1. Cu2SiS3 (Imm2): DFT-r2SCAN computed lowest direct bandgap 0.445 eV [experimental value: Cu2SiS3 (Cc): band gap 2.56 eV (powder)]
2. tetragonal FeIn₃ (P4₂/mnm, tetragonal): DFT-HSE06 Poisson's ratio νH in the Hill approximation 0.243, vL (polycrystal) 4.465 km s⁻¹, aggregate shear-wave velocity VS 2.602 km s⁻¹, ΘD (elastic) 313.5 K
3. hexagonal BaCd₃Se₄ (P6₃/mmc, hexagonal): TASK conduction-band effective mass 0.28 mₑ
4. MgCuPdZn (F-43m): DFT-r2SCAN N(E) within ~0.2 eV of EF 0.310 states/eV per atom, mean magnitude of the group velocity on the Fermi surface 11.08 10⁵ m/s, Drude plasma energy ħω_p averaged over directions 8.630 eV, direction-averaged ρλ 7.663 10⁻¹⁶ Ω m²
5. kotulskite (PdTe) (P63/mmc), -2.25% uniaxial strain along [0001], other dimensions held: HISS N(E) within ~0.2 eV of EF 0.365 states/eV per atom, mean magnitude of the group velocity on the Fermi surface 7.208 10⁵ m/s, E_strain 5.796 meV per atom, uniaxial stress (tension positive) -4.047 GPa
6. rhombohedral In₂Al₃N₄As (R3m, rhombohedral): DFT-HSE06 average volume per atom 14.4 Å³ per atom
7. trigonal VReP₂ (P3̄m1, trigonal): SOGGA N(E) within ~0.4 eV of EF 0.495 states/eV per atom
8. TiCu3 (P4/mmm): EAM (force field) (remark: doubtful: it relaxed to a cell whose proportions differ from the given one's by over 8%) Hill-averaged shear modulus GH 28.14 GPa, Young's modulus (Voigt–Reuss–Hill average) 74.73 GPa, highest zone-center phonon frequency of the computed cell 294.1 cm⁻¹, Poisson's ratio νH in the Hill approximation 0.328
9. orthorhombic Ti₅Ir (Cmmm, orthorhombic): optB86b-vdW N(E) within ~0.2 eV of EF 1.396 states/eV per atom
10. 1T-NbTe₂ (P3̄m1, trigonal), ε_[112̄0] = +1.5%, uniaxial: r²SCAN+D3(BJ) lattice parameter a 3.693 Å, c 6.821 Å, density 7.110 g/cc, average nearest-neighbor distance 2.794 Å, minimum first-shell distance around Nb 2.794 Å, largest Nb–ligand distance in the first coordination shell 2.803 Å [experimental value: NbTe2 (P-3m1): a = 3.66 Å (nanostructure); unstrained NbTe2 (C2/m): density 7.6 g/cm³]
11. 1T-VSe₂ (P3̄m1, trigonal), shear strain of +1.5% between the [11̄00] and [112̄0] directions: DFT (LDA) (remark: doubtful; without LO-TO splitting) top zone-centre optical mode 364 cm⁻¹
12. L-Mg₂NF, (110) biaxial strain, ε = -1%: PET-OMat-S (machine-learned potential) E_strain 1.637 meV per atom, ⟨σ∥⟩ (tension positive) -2.360 GPa
13. tetragonal SrCuIn₂Sn (I4mm, tetragonal): SevenNet-0 (machine-learned potential) lowest zone-centre optic mode frequency (negative when imaginary) 36.21 cm⁻¹
14. tetragonal YTa₂Ru₃ (P4/mmm, tetragonal): DFT-r2SCAN density 12.11 g/cc, average nearest-neighbor distance 2.731 Å, lattice parameter a 3.153 Å, c 10.40 Å, average of the 12 shortest interatomic distances from the Y site 3.116 Å
15. tetragonal AgGaSe₂ (P4̄m2, tetragonal): DFT-HSE06 computed electronic band gap 0.94 eV [experimental value: AgGaSe2 (chalcopyrite, I-42d): band gap 1.8 eV (298 K)]
16. rhombohedral Mo₂N (R3̄m, rhombohedral), P = 4 GPa: DFT-PBEsol average volume per atom 11.6 Å³ per atom [experimental value: Mo2N (I41/amd) at ambient pressure: volume 11.76 Å³/atom (diffraction)]
17. hexagonal Hf₃Si₅ (P6̄2m, hexagonal): DFT-PBEsol lowest zone-centre optic mode frequency (negative when imaginary) 89.92 cm⁻¹
18. rhombohedral NiPt₂Te₆ (R3̄, rhombohedral): DFT (LDA) average volume per atom 23.1 Å³ per atom
19. trigonal KNaSnF₆ (P312, trigonal): SevenNet-0 (machine-learned potential) lowest zone-centre optic mode frequency (negative when imaginary) 65.32 cm⁻¹
20. orthorhombic Fr₂CdTe₂ (Ibam, orthorhombic), in the Fr₂ZnTe₂ lattice: DFT-r2SCAN lowest zone-centre optic mode frequency (negative when imaginary) 32.66 cm⁻¹, average high-frequency dielectric constant 4.644, zero-frequency electronic refractive index (directional average) 2.155
21. orthorhombic ordered YCo₂Si₀.₅Ge₀.₅As (Amm2, orthorhombic): PBEsol+SOC net magnetic moment μ 0.24 μB/atom
22. tetragonal TiZnBi (I4/mmm, tetragonal): DFT-HSE06 enthalpy of formation -0.24 eV atom⁻¹
23. orthorhombic PNO (I2₁2₁2₁, orthorhombic), ε_[100] = -1.6%, uniaxial: DFT-r2SCAN largest P–ligand distance in the first coordination shell 1.595 Å, mean lateral strain ε_lat 0.057 %
24. rhombohedral ordered In₀.₈Ga₀.₂As₀.₆Sb₀.₄ (R3m, rhombohedral): PET-OMat-S (machine-learned potential) (remark: without LO-TO splitting) top zone-centre optical mode 206 cm⁻¹